DFT results

[DFT-r2SCAN] Hf3Zn2In [P4/mmm]: average volume per atom = 18.9 A^3/atom
[r2SCAN+SOC] Sc4PAsBiSb [P2/m]: average volume per atom = 22.7 A^3/atom
[DFT-PBEsol] GeSi3 [Pmmn]: average volume per atom = 20.6 A^3/atom
[DFT-HSE06] Hf2AlN MAX phase: average volume per atom = 15.7 A^3/atom
[PET-MAD-S 1.6 (machine-learned potential)] ScZrSiGeAs2 [Pmm2]: average volume per atom = 18.7 A^3/atom
[DFT-PBEsol] CaZnSe2 [R-3m]: average volume per atom = 21.7 A^3/atom
[DFT-PBEsol] Ca3MgCu2 [P4/mmm], +1% biaxial strain in the (100) plane: average volume per atom = 24.5 A^3/atom
[DFT-HSE06] ordered Sn0.1Ge0.3Si0.6 [I-4m2], -2% [110] uniaxial strain: average volume per atom = 22.0 A^3/atom
[PET-OMat-S (machine-learned potential)] Rh3Ir [Pm-3m], +1.5% [001] uniaxial strain: average volume per atom = 14.2 A^3/atom
[rev-vdW-DF2] GaAg3 [Pm-3m]: average volume per atom = 17.3 A^3/atom
[DFT-PBEsol] Nb4N5 [I4/m], +1.5% [100] uniaxial strain: average volume per atom = 11.1 A^3/atom; vs measured: unstrained Nb4N5 (I4/m): volume = 11.28 Å³/atom (diffraction)
[DFT (LDA)] RuIr2Cu [P4/mmm]: average volume per atom = 13.0 A^3/atom
[PET-OMat-S (machine-learned potential)] In2Ga2BN5 [R3m]: average volume per atom = 12.3 A^3/atom
[r2SCAN+D3(BJ)] Zr3S5Te [P3m1], at 1.5 GPa: average volume per atom = 23.0 A^3/atom
[DFT-HSE06] SrZnO2 [P3_121]: average volume per atom = 15.3 A^3/atom; vs measured: SrZnO2 (Pnma): volume = 13.90 Å³/atom (diffraction)
[HSE12] ScGa2Al2N5 [R3m]: average volume per atom = 11.5 A^3/atom